First-principles data

We ran r2SCAN+U on delafossite CuCrO₂ and found that its largest atomic moment is 2.44 μB, its magnetisation is 0.00 T and its lead of parallel spins over the best other order is -7 meV per magnetic atom. As measured, it has an ordered moment of 2.8 μB (single crystal, for Cr, 5 K, neutron diffraction).

When MnRhZrO₅ (space group P2₁/c) is calculated with r2SCAN+U (remark: the magnetic order is undecided), the largest atomic moment is 3.52 μB, the magnetisation is 0.53 T and the lead of parallel spins over the best other order is 0.0 meV per magnetic atom.

When ScFeAsTe (space group P3m1) is calculated with r2SCAN meta-GGA, the largest atomic moment is 3.09 μB, the magnetisation is 0.00 T, the size of the spin polarisation at Fermi level is 0.00 % and the lead of parallel spins over the best other order is -129 meV per magnetic atom.

We ran r2SCAN meta-GGA on Y₂Mn₃Ge (space group R3̄m) and found that its largest atomic moment is 3.85 μB, its magnetisation is 0.00 T, its size of the spin polarisation at Fermi level is 0.00 % and its lead of parallel spins over the best other order is -87 meV per magnetic atom.

We ran r2SCAN+U on LiVPO₄ (space group Pnma) and found that its largest atomic moment is 2.28 μB, its magnetisation is 0.00 T and its lead of parallel spins over the best other order is -4 meV per magnetic atom.

We ran r2SCAN meta-GGA on Co₂BeGe (space group P6̄m2) and found that its largest atomic moment is 1.09 μB, its magnetisation is 0.00 T, its size of the spin polarisation at Fermi level is 0.00 % and its lead of parallel spins over the best other order is -24 meV per magnetic atom.

We ran r2SCAN meta-GGA on AgScIr₂O₆ (space group Pnma) and found that its largest atomic moment is 0.29 μB, its magnetisation is 0.00 T and its lead of parallel spins over the best other order is -4 meV per magnetic atom.

When K4Cr4Te7Se (space group R3m) is calculated with r2SCAN+rVV10, the largest atomic moment is 3.34 μB, the magnetisation is 0.31 T and the lead of parallel spins over the best other order is 31 meV per magnetic atom.

When CoSbF₆ (space group P2₁) is calculated with r2SCAN+U+rVV10 (remark: the magnetic order is undecided), the largest atomic moment is 2.65 μB, the magnetisation is 0.00 T and the lead of parallel spins over the best other order is -4 meV per magnetic atom.

When RbCuCoO₂ (space group R3m) is calculated with r2SCAN+U, the largest atomic moment is 2.47 μB, the magnetisation is 0.00 T, the size of the spin polarisation at Fermi level is 0.00 % and the lead of parallel spins over the best other order is -28 meV per magnetic atom.

When Li4FeNbSi2O9(O2) (space group Pm) is calculated with r2SCAN meta-GGA, the largest atomic moment is 3.79 μB, the magnetisation is 0.00 T and the lead of parallel spins over the best other order is -71.8 meV per magnetic atom.

When Ca3Sc (space group P4/mmm) is calculated with r2SCAN meta-GGA, the largest atomic moment is 0.95 μB, the magnetisation is 0.00 T, the size of the spin polarisation at Fermi level is 0.00 % and the lead of parallel spins over the best other order is -96 meV per magnetic atom.

When Li₆TiSi (space group P4/mmm) is calculated with r2SCAN meta-GGA, the largest atomic moment is 0.88 μB, the magnetisation is 0.00 T, the size of the spin polarisation at Fermi level is 0.00 % and the lead of parallel spins over the best other order is -15 meV per magnetic atom.

When LiMnSi (space group P4/nmm) is calculated with r2SCAN meta-GGA (remark: the magnetic order is undecided), the largest atomic moment is 2.51 μB, the magnetisation is 0.00 T, the size of the spin polarisation at Fermi level is 0.00 % and the lead of parallel spins over the best other order is -3 meV per magnetic atom.

We ran HSE06+D3 on Cu2ZnMn3O8 (space group P4332) and found that its largest atomic moment is 2.68 μB, its magnetisation is 0.75 T and its lead of parallel spins over the best other order is 10 meV per magnetic atom.

When TiTcO₄ (space group C2/m) is calculated with r2SCAN+U, the largest atomic moment is 1.32 μB, the magnetisation is 0.00 T and the lead of parallel spins over the best other order is -196 meV per magnetic atom.

When Fe₃Co₂Al₃ (space group R3m) is calculated with r2SCAN meta-GGA, the largest atomic moment is 2.89 μB, the magnetisation is 0.00 T, the size of the spin polarisation at Fermi level is 0.00 % and the lead of parallel spins over the best other order is -27 meV per magnetic atom.

We ran r2SCAN+U on Y₃NiO₆ (space group P1̄) (remark: the magnetic order is undecided) and found that its largest atomic moment is 1.09 μB, its magnetisation is 0.09 T and its lead of parallel spins over the best other order is 1 meV per magnetic atom.

We ran r2SCAN+U on PbCuO₂ (space group Imma) and found that its largest atomic moment is 0.62 μB, its magnetisation is 0.00 T and its lead of parallel spins over the best other order is -62 meV per magnetic atom.

When KCoSe₂ (space group C2/c) is calculated with r2SCAN+rVV10, the largest atomic moment is 2.30 μB, the magnetisation is 0.00 T and the lead of parallel spins over the best other order is -74 meV per magnetic atom.

We ran r2SCAN+U on Zn₂GaMoO₅ (space group P6₃/mmc) and found that its largest atomic moment is 1.81 μB, its magnetisation is 0.00 T and its lead of parallel spins over the best other order is -30 meV per magnetic atom.

We ran r2SCAN meta-GGA on Zr₂TiB₂ (space group P4/mbm) and found that its largest atomic moment is 1.19 μB, its magnetisation is 0.00 T, its size of the spin polarisation at Fermi level is 0.00 % and its lead of parallel spins over the best other order is -52.4 meV per magnetic atom.

When KSr3RuO6 (space group R-3c) is calculated with r2SCAN meta-GGA, the largest atomic moment is 1.57 μB, the magnetisation is 0.00 T and the lead of parallel spins over the best other order is -14 meV per magnetic atom.

We ran r2SCAN+rVV10 on La₂Yb₂Te₅ (space group Pmc2₁) (remark: the magnetic order is undecided) and found that its largest atomic moment is 0.12 μB, its magnetisation is 0.00 T, its size of the spin polarisation at Fermi level is 46 % and its lead of parallel spins over the best other order is 2 meV per magnetic atom.

When BaMn₂O₆ (space group P4/mmm) is calculated with r2SCAN meta-GGA, the largest atomic moment is 2.03 μB, the magnetisation is 0.00 T, the size of the spin polarisation at Fermi level is 0.00 % and the lead of parallel spins over the best other order is -115 meV per magnetic atom.

We ran r2SCAN meta-GGA on Sc4N (space group Cmce) and found that its largest atomic moment is 0.27 μB, its magnetisation is 0.35 T, its size of the spin polarisation at Fermi level is 55 % and its lead of parallel spins over the best other order is 19 meV per magnetic atom.

We ran r2SCAN meta-GGA on pyrochlore Lu₂V₂O₇ and found that its largest atomic moment is 0.83 μB, its magnetisation is 0.19 T, its size of the spin polarisation at Fermi level is 100 % and its lead of parallel spins over the best other order is 9 meV per magnetic atom. In the lab, it shows an ordered moment of 0.97 μB (powder, for V, 5 K, SQUID saturation moment per V) and a saturation moment per atom of 0.169 μB (pyrochlore, 4.2 K).

We ran r2SCAN+U+rVV10 on BaMnSc2S5 (space group P21/m) and found that its largest atomic moment is 4.33 μB, its magnetisation is 0.00 T and its lead of parallel spins over the best other order is -35 meV per magnetic atom.

When Sc₂TiMn₃Si₃ (space group Amm2) is calculated with r2SCAN meta-GGA (remark: the magnetic order is undecided), the largest atomic moment is 3.33 μB, the magnetisation is 0.00 T, the size of the spin polarisation at Fermi level is 0.00 % and the lead of parallel spins over the best other order is -4 meV per magnetic atom.

We ran HSE06 hybrid DFT on BeNi₃O₄ (space group R3m) and found that its largest atomic moment is 1.67 μB, its magnetisation is 0.00 T and its lead of parallel spins over the best other order is -61 meV per magnetic atom.

We ran r2SCAN+rVV10 on RuSi2O7 (space group P2) and found that its largest atomic moment is 0.69 μB, its magnetisation is 0.00 T and its size of the spin polarisation at Fermi level is 0.00 %.

We ran r2SCAN+U on Cu3FeO3 (space group Amm2) and found that its largest atomic moment is 3.82 μB, its magnetisation is 0.00 T and its lead of parallel spins over the best other order is -117 meV per magnetic atom.